Calculated properties

Li₂CrCl₆ in P3̄1m by r2SCAN+rVV10 -> crystallographic density Dx 2.69 g/cm³, formation energy ΔEcp relative to the most competing phases 108 meV/atom, cohesive energy (E_coh) 3.22 eV/atom, DOS(EF) 0.42 per eV per atom
Zn₃Al₂Te₆ in R3 by r2SCAN+rVV10 -> E_form -0.5 eV/atom
Ba2TcO4(CN) in Cm by r2SCAN+rVV10 -> maximum atomic magnetic moment μ_max 0.80 Bohr magnetons, μ_0M_s 0.00 T, FM stabilisation energy against the most favourable competing order -150 meV per magnetic atom
Pb₃O₂(TeO₃) in Cmc2₁ by DFT-HSE06 -> calculated direct band gap 3.42 eV
Y4C4I3Br in Cm by r2SCAN+rVV10 -> magnetic moment per atom 0.0 μB per atom
MgF2 in Pbcn by DFT-r2SCAN -> calculated E_gap 8.3 eV [expt.: MgF2 (P42/mnm): band gap = 12.2 eV]
ordered Ba₀.₅Sr₀.₅Br₂ in Pmc2₁ by r2SCAN+rVV10 -> frequency of the lowest-lying optical mode 37 cm-1, frequency of the highest phonon mode 182 cm-1
Li3CrO4 in P2/c by r2SCAN+U -> crystallographic density Dx 3.45 g/cm³, formation energy ΔEcp relative to the most competing phases 70 meV/atom
TlPt₂S₃ in P3̄m1 by a calculation of effective masses (r2SCAN on HSE06's structure, without spin-orbit coupling) -> direction-averaged hole mass 0.97 m0, electron DOS mass 1.84 m0, minimum directional electron effective mass 0.50 m0, effective electron mass mn* in the direction of largest mass 0.58 m0, vertical energy gap from the conduction band edge to the next band up 0.64 eV, hole DOS mass 2.39 m0
ZrAs₂ (zirconium diarsenide) in P4/nmm by DFT-r2SCAN -> atomic volume 19 Å3/atom [expt.: ZrAs2 (Pnma): volume = 18.87 Å³/atom (diffraction)]
orthorhombic perovskite lanthanum chromite by DFT-r2SCAN -> E_form -3.2 eV/atom [expt.: formation enthalpy = -1536 kJ/mol, or -3.184 eV/atom (298.15 K, from solid-state cell emf measured at 875-1175 K)]
YbNi₄Si in Cmmm by DFT-PBE -> atomic volume 14 Å3/atom